Ru3HgC in Pm-3m, -3% uniaxial strain along [110], other dimensions held by PBE => mean nearest-neighbour distance 2.185 Å, shortest C–neighbor distance in the first coordination shell 2.020 Å, maximum distance from C to its first-shell neighbors 2.051 Å
omega-titanium, 8 GPa by PBE => volume per atom 16.1 Å³/atom [expt.: Ti (P63/mmc) at ambient pressure: volume 17.66 Å³/atom (diffraction)]
CsCl-type CoFe, +0.8% uniaxial deformation along [001] by PBE => N(E) within ~0.2 eV of E_F 0.680 states/eV per atom, average band velocity magnitude at E_F 3.996 10⁵ m/s, spin polarization near the Fermi level -53.92 %, largest atomic spin magnetic moment 2.804 μ_B, E_strain 0.424 meV/atom, tension-positive uniaxial stress 1.457 GPa [expt.: unstrained CoFe (Pm-3m): ordered moment 2.8 μB (for Fe, ordered alloy, approximate, neutron diffraction and magnetization)]
CuPt7 in Fm-3m by EAM (force field) => volume per atom 14.5 Å³/atom [expt.: volume 14.77 Å³/atom (diffraction)]
Ge3Sn in P21/m, +0.8% biaxial strain in the (001) plane by PET-OMAD-S (machine-learned potential) => volume per atom 25.9 Å³/atom
NbTiCN in Cm, No. 8 by r2SCAN (remark: doubtful: two programs disagree under PBEsol) => N(E) within ~0.4 eV of E_F 0.335 states/eV per atom
HfSnS₃Se in P3m1, No. 156 by PBE+D3(BJ) => a-axis lattice constant 3.662 Å, c-axis lattice parameter 11.71 Å, mass per unit volume 5.770 g/cm3, mean nearest-neighbour distance 2.580 Å
YIn₃O₆ in R3, No. 146 by PBEsol (remark: doubtful) => direction-averaged hole mass m_h (harmonic mean) 3.284 m0
Ir2Se3Te in P3m1 by PBE+D3(BJ) => volume per atom 20.9 Å³/atom
TaCd₃ in Pm3̄m, No. 221 by r2SCAN => volume per atom 19.4 Å³/atom
PtS₂ (platinum(IV) sulfide), 2D sheet by SCAN => lowest zone-center optical phonon frequency (negative if imaginary) 306.9 cm⁻¹
Sr₂BiTaO₆ in Amm2, No. 38 by LDA => direction-averaged hole mass m_h (harmonic mean) 1.909 m0
ordered Sn₀.₅Ge₀.₅O₂ in P2/c, No. 13, ε_biax = +2% in the (001) plane, all other strains zero by PBE => computed band gap 0.80 eV
Cu (copper) by PBE => volume per atom 11.9 Å³/atom [expt.: volume 11.49 Å³/atom (180 K, diffraction)]
2H-tantalum(IV) sulfide by PBE+D3(BJ) (remark: without LO-TO splitting) => highest-frequency Γ mode without LO–TO splitting 398 cm⁻¹ [expt.: highest zone-centre phonon 400 cm⁻¹ (2H, Raman spectroscopy)]
B2 nickel monoaluminide by PBE => elastic modulus C44 117.7 GPa, ν_H 0.307, speed of sound (longitudinal, polycrystalline) 6.598 km/s, shear sound speed (polycrystalline) 3.479 km/s, θ_D^el 504.0 K [expt.: C44 116 GPa, Poisson's ratio 0.313 (polycrystal, 295 K)]